compound  space group  method  volume [A^3/atom]  experiment
Tc$_2$MnCaO$_6$  P2$_1$/m  r2SCAN+U  11.2  -
ScYCl$_3$  C2/m  HSEsol  25.2  -
YRbO$_2$  P6$_3$/mmc  HSE06  17.0  -
O3-sodium titanium disulfide  R-3m  r2SCAN+rVV10  18.1  volume = 17.87 Å³/atom (diffraction)
alpha-potassium yttrium tungstate  -  r2SCAN  13.2  volume = 13.10 Å³/atom (diffraction)
RuScSr$_2$O$_6$  Fm-3m  r2SCAN  12.7  -
Pb$_3$SrF$_8$  Pm  PBE0  16.1  -
SrBaSbI  R3m  r2SCAN  43.3  -